Calculated properties

According to PW91, a nanosheet of MoS₂ has a CBM depth below vacuum of 4.38 eV.
At the PBE+D3(BJ) level, the (112̄0) surface of 2H-SiC (P6₃mc, hexagonal) (6.2 Å film, hydrogen-capped) shows a CBM depth below vacuum of 1.82 eV.
According to r²SCAN, the (100) surface of ordered In₀.₂Al₀.₈P₀.₆As₀.₄ (Imm2, orthorhombic) (4.0 Å film) has a CBM depth below vacuum of 3.67 eV.
At the LDA level, a nanosheet of BiSb₃Se₂Te₄ (Cm, monoclinic) (2 layers) shows a CBM depth below vacuum of 4.75 eV.
When WS2 (R3m) is measured, the electron affinity is 3.62 eV (film, 1 layer, inverse photoemission with UPS). According to rev-vdW-DF2, a nanosheet of WS₂ (P6₃/mmc, hexagonal) (3 layers) has a CBM depth below vacuum of 4.14 eV.
At the PBE+D3(BJ) level, a nanosheet of ordered SnS₁.₅Se₀.₅ (Pmc2₁, orthorhombic) (2 layers) (remark: doubtful) shows a CBM depth below vacuum of 5.22 eV.
At the PBEsol level, the (0001) surface of akimotoite (MgSiO₃) (13.7 Å film) shows a CBM depth below vacuum of 0.98 eV.
At the r2SCAN+rVV10 level, a sheet of Hf4Se3S5 (Cm) (2 layers) shows a CBM depth below vacuum of 5.26 eV.
At the r²SCAN level, a nanosheet of MoSSe (P3̄m1, trigonal) (2 layers) shows a CBM depth below vacuum of 4.61 eV.
At the PBEsol level, the (001) surface of ordered Ge₀.₅Si₀.₅O₂ (P2₁, monoclinic) (21.1 Å film) shows a CBM depth below vacuum of 5.25 eV.
At the LAK level, the (001) surface of Na3SbS4 (I-43m) (17.8 Å film) shows a CBM depth below vacuum of 3.86 eV.
As measured, Cu2O (cuprite, Pn-3m) has an electron affinity of 3.2 eV. At the PBEsol level, the (111) surface of Cu₂O (Pn3̄m, cubic) (7.4 Å film) shows a CBM depth below vacuum of 4.31 eV.
According to PBE, a nanosheet of ordered BiBr₀.₅ClI₁.₅ (remark: doubtful) has a CBM depth below vacuum of 4.04 eV.
At the r²SCAN level, the (100) surface of ordered Ga₀.₈Al₀.₂P₀.₄As₀.₆ (I4̄m2, tetragonal) (7.9 Å film) shows a CBM depth below vacuum of 4.03 eV.
According to PBEsol+SOC, a nanosheet of Zr₃Cl₄F₂ has a CBM depth below vacuum of 2.93 eV.
According to AM05, the (001) surface of SiGe (C2/m) (13.4 Å film, hydrogen-capped) has a CBM depth below vacuum of 3.56 eV.
According to HSEsol, the (111) surface of antifluorite K₂S (12.9 Å film) has a CBM depth below vacuum of 1.01 eV.
At the PBEsol level, the (112̄0) surface of ordered Ge₀.₇₅Si₀.₂₅ (P3m1, trigonal) (5.9 Å film, hydrogen-capped) shows a CBM depth below vacuum of 3.07 eV.
Experiment gives PbTe (cubic, Fm-3m) an electron affinity of 4.6 eV (298 K). According to HSE06@PBE, the (110) surface of B1 PbTe (13.7 Å film) has a CBM depth below vacuum of 3.77 eV.
According to PBE+D3, a nanosheet of ordered In₀.₅Ga₀.₅S (P3̄m1, trigonal) (3 layers) (remark: doubtful) has a CBM depth below vacuum of 4.76 eV.
At the LDA level, a nanosheet of ordered GaSe₀.₈₇₅S₀.₁₂₅ (Cm, monoclinic) (2 layers) (remark: doubtful) shows a CBM depth below vacuum of 4.32 eV.
At the revPBE+D3(BJ) level, the (110) surface of Sb2AsS2 (C2/m) (3.7 Å film) shows a CBM depth below vacuum of 4.85 eV.
According to HSE06, the v_Ga[0] defect in a sheet of GaSe (under +2% of biaxial strain in its plane, 36-atom cell) has a CBM depth below vacuum of 5.91 eV.
In experiments on BiSeI (Pnma), the electron affinity is 4.1 eV (film, UPS ionisation energy minus the measured optical gap). At the LDA level, the (010) surface of BiSeI (Pnma, orthorhombic) (8.5 Å film) shows a CBM depth below vacuum of 4.26 eV.
According to HSE06@PBE, the (010) surface of ordered GaAs₀.₅P₀.₅ (Cm, monoclinic) (17.6 Å film) has a CBM depth below vacuum of 3.61 eV.
At the WC level, the (112̄0) surface of AlBSb₂ (R3m, rhombohedral) (8.0 Å film) shows a CBM depth below vacuum of 4.34 eV.
At the PBEsol level, the (010) surface of ordered Sn₀.₁₂₅Si₀.₈₇₅ (Cmm2, orthorhombic) (4.8 Å film, hydrogen-capped) shows a CBM depth below vacuum of 4.07 eV.
In experiments on CdS (P63mc), the electron affinity is 4.5 eV (n-type). According to PBEsol, the (10-10) surface of wurtzite CdS (P63mc) (10.7 Å film) has a CBM depth below vacuum of 4.52 eV.
Experiment gives AlN (wurtzite, P63mc) an electron affinity of 1.9 eV (298 K). According to revTPSS, the (101̄0) surface of wurtzite AlN (P6₃mc, hexagonal) (10.8 Å film) has a CBM depth below vacuum of 2.91 eV.
In the lab, Sb2Se3 (Pnma) shows an electron affinity of 4.15 eV. At the LDA level, a sheet of Sb2Se3 (Pnma) (1 layer) shows a CBM depth below vacuum of 4.56 eV.
At the PBE+D3(BJ) level, a nanosheet of Bi₃SbSe₂Te₄ (Cm, monoclinic) (1 layer) (remark: doubtful) shows a CBM depth below vacuum of 4.70 eV.
At the PBE level, the (100) surface of SiGeN₂O (P2₁, monoclinic) (9.7 Å film) shows a CBM depth below vacuum of 4.06 eV.